Formula  Space group  System  Functional  Result  experiment
TiS2 (titanium disulfide)  P-3m1  -  evGW0  theoretical E_g 0.9 eV  band gap 0.3 eV (give or take 0.1, an indirect gap, at an unstated temperature, by angle-resolved photoemission, on a nearly stoichiometric sample)
Ti5Sn2N3(10-14)  R-3m  -  r2SCAN+rVV10  surface energy γ 1.6 J m⁻²  -
In2GeSe(110)  I-42d  -  r2SCAN+rVV10  ionization energy 5.0 eV  -
spinel magnesium indium sulfide  -  -  r2SCAN+rVV10  mass density 4.08 g/cm^3; ΔE vs. competing phases -10 meV per atom; E_coh 3.82 eV atom⁻¹  density 4.132 g/cm³ (spinel, X-ray density)
ordered MoSe0.5S1.5  P21/m  -  r2SCAN+rVV10  mass density 5.41 g/cm^3; ΔE vs. competing phases 3 meV per atom; E_coh 4.92 eV atom⁻¹  -
ε-Cu3Sn  Pmmn  -  r²SCAN  mass density 9.16 g/cm^3; ΔE vs. competing phases 32 meV per atom; E_coh 3.70 eV atom⁻¹; DOS at the Fermi level 0.26 per eV per atom  density 8.9 g/cm³ (orthorhombic Cu3Ti type)
YbB4 (ytterbium tetraboride)  P4/mbm  (201)-oriented surface  r2SCAN+rVV10  surface energy γ 2.3 J m⁻²  -
Gd3Sc2Al3O12  Ia-3d  -  HSE06  theoretical E_g^dir 5.89 eV  -
Ca2SnBr6  R-3m  -  a hybrid's calculation of manganese's light (HSE06 ΔSCF on r2SCAN+U's structure, scaled to measurement)  photon energy of Mn(II) emission 2.064 eV  -
Sn5Te6  R-3m  -  r2SCAN+rVV10  modulus of rigidity 12 GPa; E-modulus 34 GPa  -
MgAg4In  C2/m  (100) surface  r²SCAN  r2SCAN-calculated energy of nondissociative adsorption of H2O -0.69 eV  -
scheelite zirconium germanate(001)  -  -  G0W0 from r2SCAN, with the vacuum from r2SCAN  one-shot GW electron affinity at the most stable facet 2.82 eV; G₀W₀ ionization energy (IE) of the lowest-energy facet 9.15 eV  -
ordered Mg0.8Zn0.2O  C2/m  element: O  an NMR calculation (GIPAW in r2SCAN-L)  greatest oxygen-17 NMR shielding span 27 ppm  -
Fe8Al(110)  I4/mmm  -  RPBE  DFT (RPBE) adsorption energy for O* -0.67 eV  -
Li10BaMg2  Fmmm  -  r2SCAN+rVV10  volume per atom 25 A^3/atom  -
D1a MoNi4  -  -  r²SCAN  total magnetic moment per atom 0.0 μB per atom  -